Calculated properties

With PBE, we obtain for Hf1 O6 Ta1 Zr1 (P3m1) a mean atomic volume of 10.9 Å3/atom. When LaZn (Pm-3m) is measured, the volume is 26.37 Å³/atom (diffraction). With PET-MAD-S 1.6 (machine-learned potential), we obtain for B2 LaZn a mean atomic volume of 26.2 Å3/atom. With PBEsol, we obtain for As2 In4 P1 Sb1 (P3m1) a bulk modulus B of 53 GPa. Calculations on Ba1 H2 (P6₃/mmc) with PBE+D3 (remark: doubtful: it includes the strain energy of another functional's geometry) yield a relative total energy (Pnma phase taken as zero) of 23.42 meV per atom. Calculations on Au1 Pd1 (R3̄m) ((0001) in-plane biaxial strain of -0.5%) with EAM (force field) yield a mean atomic volume of 15.8 Å3/atom. Calculations on Ba2 O6 Sn1 Ti1 (Fm3̄m) with PBE yield a mean atomic volume of 13.8 Å3/atom. Calculations on Re1 S4 Sn1 (P6̄m2) (under uniaxial strain of +1.5% in the [11̄00] direction) with PBE+D3(BJ) yield a lattice parameter along the a axis of 3.444 Å, a lattice parameter c of 11.64 Å, a theoretical density of 6.084 g cm⁻³, an average nearest-neighbor distance of 2.494 Å, a smallest first-neighbour distance of tin of 2.566 Å and a distance from tin to the furthest atom in its first coordination sphere of 2.576 Å. In experiments on CoSi (P213), the formation enthalpy is -100.42 kJ/mol. With WC, we obtain for CoSi (F-43m) a formation enthalpy of 0.40 eV per atom. Calculations on Nb1 O6 Sb1 Sr2 (Pmm2) with rev-vdW-DF2 yield a mean atomic volume of 14.4 Å3/atom. Calculations on CoNiCuAl3 (Cmcm) (at 9 GPa) with PBEsol yield a mean atomic volume of 11.5 Å3/atom. Calculations on In2 O6 Si1 Sn1 (I4/m) with LDA yield a theoretical density of 7.276 g cm⁻³, an average nearest-neighbor distance of 1.944 Å, a lattice parameter along the a axis of 5.290 Å, a lattice parameter c of 7.706 Å and a Sn-site bond length averaged over the 6 nearest neighbours of 2.043 Å. With MACE-MPA-0 (machine-learned potential), we obtain for Al8 Ba1 Zr1 (C2/m) (remark: without LO-TO splitting) a highest phonon wavenumber at q = 0 (without LO–TO splitting) of 362 cm^-1. With PBEsol, we obtain for Ge1 O6 Sr2 Ti1 (P3̄m1) (at the lattice parameters of Sr₂GeMnO₆) an average nearest-neighbor distance of 2.068 Å and a Ti-site bond length averaged over the 6 nearest neighbours of 1.955 Å. Calculations on Al3 As2 In2 P3 (R3m) ((0001) in-plane biaxial strain of +0.8%) with RPBE yield a mean atomic volume of 25.2 Å3/atom. With GFN1-xTB (tight binding), we obtain for S3 Se5 W4 (P3m1) ((0001) in-plane biaxial strain of +1%) a computed band gap Eg of 1.26 eV. When Co (fcc, Fm-3m) is measured, the density is 8.8 g/cm³ (298 K). Calculations on fcc Co (AFM stacking of FM (001) layers) with PBEsol yield a theoretical density of 9.947 g cm⁻³ and an average nearest-neighbor distance of 2.405 Å. Calculations on Nb6 W1 (Fmmm) (under uniaxial strain of -1.2% in the [100] direction) with PBE yield a N(E) within ~0.2 eV of EF of 1.159 states/eV per atom. With PBE+U, we obtain for RbMnAlF6 (Imma) a mean atomic volume of 15.4 Å3/atom. With LDA, we obtain for Ga1 Li2 (Cmcm) a N(E) within ~0.2 eV of EF of 0.231 states/eV per atom. With PBE, we obtain for Al2 In1 N4 Sc1 (P4̄2m) a C33 of 231.2 GPa, a C44 of 91.37 GPa, a Hill-averaged Poisson ratio of 0.307, a vL (polycrystal) of 7.582 km/s, a polycrystalline shear wave velocity of 3.998 km/s and a θD^el of 568.6 K. With PBE+D3(BJ), we obtain for MoVS4 (P-3m1) a mean atomic volume of 16.9 Å3/atom. With Tersoff (force field), we obtain for Ge1 Si1 (R3̄m) (under uniaxial strain of +1% in the [0001] direction) a mean atomic volume of 21.4 Å3/atom. With r2SCAN, we obtain for As3 In4 Sb1 (P4̄3m) a formation enthalpy of -0.34 eV per atom. With PBE, we obtain for Al1 In1 Na2 O12 Si4 (C2) ((001) in-plane biaxial strain of +1.2%) a mean atomic volume of 11.4 Å3/atom. Calculations on Ti2CuAl3 (Cm) (+0.75% biaxial strain in the (010) plane) with EAM (force field) yield a mean atomic volume of 16.4 Å3/atom. With r2SCAN, we obtain for Hf2 Nb1 Si8 Ti5 (Pmm2) ((010) in-plane biaxial strain of -2.4%) a lattice parameter along the a axis of 3.545 Å, a b-axis length of 7.655 Å, a lattice parameter c of 8.980 Å, a theoretical density of 6.227 g cm⁻³, an average nearest-neighbor distance of 2.599 Å and a smallest first-neighbour distance of niobium of 2.651 Å. Experiment gives CdS (F-43m) a volume of 24.81 Å³/atom (diffraction). Calculations on hawleyite (CdS) with PBEsol+D3(BJ) yield a mean atomic volume of 24.1 Å3/atom. Calculations on O5 Sb1 Ta1 (Pm) with PET-MAD-S 1.6 (machine-learned potential) yield a frequency of the lowest Γ-point optical mode (negative values denote imaginary frequencies) of 59.78 cm^-1. In the lab, Cu1 In1 Se2 (chalcopyrite, I-42d) at ambient pressure shows a band gap of 1.0 eV (298 K). With HSEsol, we obtain for Cu1 In1 Se2 (P4̄m2) (pressurized to 0.5 GPa) a computed direct band gap of 0.614 eV. Calculations on Na4AsBr (I4/mmm) (-3% biaxial strain in the (001) plane) with LDA yield a computed band gap Eg of 0.00 eV. Calculations on Co1 Ge3 Ni3 Si1 (Pm) with MACE-MPA-0 (machine-learned potential) yield a formation enthalpy of -0.35 eV per atom. With PBE, we obtain for FeNi3CuAl3 (P4mm) a formation enthalpy of -0.44 eV per atom.